Computed values

We ran PBEsol0 on La3NaAu2O6 in C2/m and found that its theoretical E_g is 4.70 eV.
When wurtzite GaAs is calculated with DFT-HSE06, the theoretical E_g is 1.17 eV. When GaAs (F-43m) is measured, the band gap is 1.43 eV (bulk).
When Sr2TiGeO6 in Fm-3m (on the lattice of Sr2HfGeO6) is calculated with DFT-PBE, the average nearest-neighbor distance ⟨d_NN⟩ is 2.148 Å and the average Ti-site bond length (6 nearest neighbors) is 2.021 Å.
We ran DFT-PBEsol on orthorhombic RuB2 (under uniaxial strain of +1% in the [001] direction) and found that its lowest Γ-point phonon frequency excluding acoustic modes (imaginary reported as negative) is 137.8 cm^-1.
We ran GFN1-xTB (tight binding) on Ti4VCN4 in R3m (+0.75% biaxial strain in the (0001) plane) and found that its E_strain is 1.695 meV/atom and its average of the two in-plane principal stresses (tension taken as positive) is 3.377 GPa.
We ran DFT-PBEsol on Hf2TiSiO8 in Cmm2 (remark: without LO-TO splitting) and found that its maximum zone-center phonon frequency (no LO-TO splitting) is 831 cm^-1.
We ran DFT-PBE on titanium niobium oxide (TiNbO4) in I-4m2, No. 119 and found that its E_form is -2.78 eV/atom.
When barium lanthanum scandium oxide (BaLaScO4) in I4mm, No. 107 is calculated with DFT-PBE, the theoretical E_g is 3.04 eV.
We ran DFT-PBE on GeSi2N4 in Cc, No. 9 and found that its E_form is -0.61 eV/atom.
We ran r2SCAN+rVV10 on In3PAs2 in I-4m2, No. 119 and found that its lowest Γ-point phonon frequency excluding acoustic modes (imaginary reported as negative) is 51.26 cm^-1.
When magnesium manganese selenide (Mg2MnSe3) in C2/m, No. 12 (+1% equibiaxial strain in (100)) is calculated with DFT-PBEsol, the cell volume per atom is 20.0 Å³/atom.
When rock-salt GeTe is calculated with DFT-PBEsol, the Poisson's ratio (Voigt–Reuss–Hill average) is 0.178, the polycrystalline longitudinal sound velocity is 4.298 km/s, the S-wave velocity of the polycrystalline material is 2.689 km/s and the Debye characteristic temperature from elastic data is 299.4 K. In the lab, GeTe (R3m) shows a longitudinal speed of sound of 3437 m/s, or 3.437 km/s and a transverse speed of sound of 1.74 km/s (polycrystal, 300 K, resonant ultrasound). In the lab, GeTe (rhombohedral, R3m) shows a Poisson's ratio of 0.25 (ceramic, 300 K, derived from ultrasonic sound velocities). In the lab, GeTe (trigonal, distorted NaCl, R3m) shows a Debye temperature of 205 K (calorimetric, 3-D Debye fit to heat capacity, 50 K to room temperature).
We ran HSE06@PBE on MoO3-II in P21/m and found that its theoretical E_g is 3.34 eV. Experiment gives MoO3 (orthorhombic layer structure, Pbnm, Pnma) a band gap of 3.05 eV (298 K).
When Sn2SiGeO8 in I-4, No. 82 is calculated with MACE-MPA-0+D3(BJ) (machine-learned potential), the lowest Γ-point phonon frequency excluding acoustic modes (imaginary reported as negative) is 99.87 cm^-1.
When cadmium zinc selenide (CdZnSe2) in P-4m2, No. 115 is calculated with Stillinger-Weber (force field) (remark: without LO-TO splitting), the maximum zone-center phonon frequency (no LO-TO splitting) is 315 cm^-1.
We ran DFT-r2SCAN on the Ti-Nb-Co compound TiNbCo6 in P4/mmm, No. 123 (-0.75% equibiaxial strain in (001)) and found that its lattice strain Δd/d_0 of the (001) planes is 0.754 %.
When a 2D sheet of zirconium selenide (ZrSe2) (uniaxial strain of -2.4% parallel to the shortest primitive vector) is calculated with DFT-PBE, the E_strain is 4.935 meV/atom and the in-plane uniaxial stress (+ tensile, − compressive) is -1.598 N/m.
We ran PET-OMAD-S (machine-learned potential) on Sn2Cd2Se3Te in P4/mmm (remark: without LO-TO splitting) and found that its maximum zone-center phonon frequency (no LO-TO splitting) is 143 cm^-1.
We ran DFT-r2SCAN on InGaAl2N4 in P1 and found that its E − E(Pmm2 ordering) is 0.646 meV/atom.
When Pt5InAs in P4/mmm (+3% biaxial strain in the (100) plane) is calculated with DFT-PBE, the cell volume per atom is 17.2 Å³/atom.
We ran DFT (LDA) on sulvanite Cu3NbS4 in P-43m and found that its cell volume per atom is 19.2 Å³/atom. In experiments on Cu3NbS4 (P-43m), the volume is 20.80 Å³/atom (294 K, diffraction).
We ran DFT-PBE on calcium bismuth niobium oxide (Ca2BiNbO6) in P4/mmm, No. 123 (remark: doubtful) and found that its density of states within about 0.2 eV of the Fermi energy is 0.144 states/eV per atom.
We ran DFT-PBE on sodium vanadium oxide (NaVO2) in C2/m, No. 12 (using the NaCrO2 cell parameters) and found that its average nearest-neighbor distance ⟨d_NN⟩ is 2.113 Å and its average V-site bond length (6 nearest neighbors) is 2.048 Å.
We ran SevenNet-0 (machine-learned potential) on copper aluminum tungsten oxide (CuAlW2O8) in P2, No. 3 (remark: without LO-TO splitting) and found that its maximum zone-center phonon frequency (no LO-TO splitting) is 802 cm^-1.